With GGA-PBEsol, we obtain for Hf3Zr3PtSb2 [P-62m] (-0.5% biaxial strain in the (11-20) plane) an average volume per atom of 20.9 Å^3/atom.
With GGA-PBEsol, we obtain for YSb<sub>2</sub> [P4/nmm] an average volume per atom of 26.6 Å^3/atom.
With HSE, we obtain for SrTiV2O8 [P-3m1] an average volume per atom of 14.6 Å^3/atom.
Calculations on Zr<sub>3</sub>PdNiCuAl<sub>3</sub> [P-6] (biaxially strained by +0.75% in the (11-20) plane) with r²SCAN yield an average volume per atom of 16.8 Å^3/atom.
With r²SCAN+D3(BJ), we obtain for C<sub>8</sub>H<sub>10</sub>N<sub>2</sub>O<sub>3</sub> [Cc] (at a pressure of 2 GPa) an average volume per atom of 8.2 Å^3/atom. In the lab, C8H10N2O3 (Cc) at ambient pressure shows a volume of 10.17 Å³/atom (223 K, diffraction).
With GGA-PBEsol, we obtain for strontium pyrotantalate [Cmc2<sub>1</sub>] an average volume per atom of 13.9 Å^3/atom. In experiments on it, the volume is 13.84 Å³/atom (diffraction).
With GGA-PBEsol, we obtain for CoFe [R-3m] an average volume per atom of 10.9 Å^3/atom. In the lab, CoFe (Pm-3m) shows a volume of 11.66 Å³/atom (diffraction).
Calculations on Ni<sub>3</sub>Sb<sub>4</sub> [C2/m] (at a pressure of 5 GPa) with r²SCAN yield an average volume per atom of 17.8 Å^3/atom.
With GGA-PBEsol, we obtain for TiGaH<sub>6</sub> [R-3m] an average volume per atom of 6.3 Å^3/atom.
Calculations on Mg<sub>3</sub>Hg<sub>4</sub>Se<sub>2</sub>Te<sub>5</sub> [R3m] (uniaxial strain ∥ [0001]: +1.6%) with r²SCAN yield an average volume per atom of 32.8 Å^3/atom.
With GGA-PBEsol, we obtain for Mn<sub>2</sub>Pt<sub>5</sub>Co [P3m1] (biaxially strained by +1.5% in the (0001) plane) an average volume per atom of 14.4 Å^3/atom.
With PET-OMat-S (machine-learned potential), we obtain for Ga5P3As2 [C2] an average volume per atom of 22.0 Å^3/atom.
With r²SCAN, we obtain for A15 Ta<sub>3</sub>Sn an average volume per atom of 18.6 Å^3/atom. When it is measured, the volume is 18.36 Å³/atom (diffraction).
Calculations on CuO [Cmce] (started as Cmce) with rev-vdW-DF2 yield an average volume per atom of 10.3 Å^3/atom. Experimentally, CuO (C2/c) has a volume of 10.13 Å³/atom (diffraction).
With LDA, we obtain for carbon dioxide [P4<sub>2</sub>/mnm] (at a pressure of 1 GPa) an average volume per atom of 10.9 Å^3/atom. In experiments on CO2 (Pa-3) at ambient pressure, the volume is 14.82 Å³/atom (150 K, diffraction).
With GGA-PBEsol, we obtain for Chevrel-phase Mo<sub>3</sub>S<sub>4</sub> an average volume per atom of 18.7 Å^3/atom. Experimentally, Mo3S4 (R-3) has a volume of 18.99 Å³/atom (diffraction).
With r²SCAN, we obtain for Sn<sub>4</sub>Si<sub>7</sub>C [Pm] an average volume per atom of 22.4 Å^3/atom.
Calculations on 87R-carborundum [R3m] (biaxially strained by +1.6% in the (0001) plane) with HSE yield an average volume per atom of 10.6 Å^3/atom. When unstrained SiC (R3m) is measured, the volume is 10.36 Å³/atom (diffraction).
With PET-OMAD-S (machine-learned potential), we obtain for Tl2YBiS4 [P2/m] (P2/m order with 46% unlike pairs) an average volume per atom of 25.6 Å^3/atom.
Calculations on Cs<sub>2</sub>SCl<sub>2</sub>Br<sub>4</sub> [I4/mmm] with GGA-PBEsol yield an average volume per atom of 31.6 Å^3/atom.
With r²SCAN+rVV10, we obtain for TiAgPtAl [I-4m2] an average volume per atom of 15.5 Å^3/atom.
Calculations on KAgTlAlS<sub>4</sub> [I-4] with r²SCAN yield an average volume per atom of 26.1 Å^3/atom.
With WC, we obtain for Rb<sub>2</sub>SrCdP<sub>2</sub> [P-4m2] an average volume per atom of 30.3 Å^3/atom.
Calculations on C10HgMn2O10 [P-1] (at 1.5 GPa) with rVV10 yield an average volume per atom of 14.0 Å^3/atom. In experiments on C10HgMn2O10 (P-1) at ambient pressure, the volume is 16.19 Å³/atom (diffraction).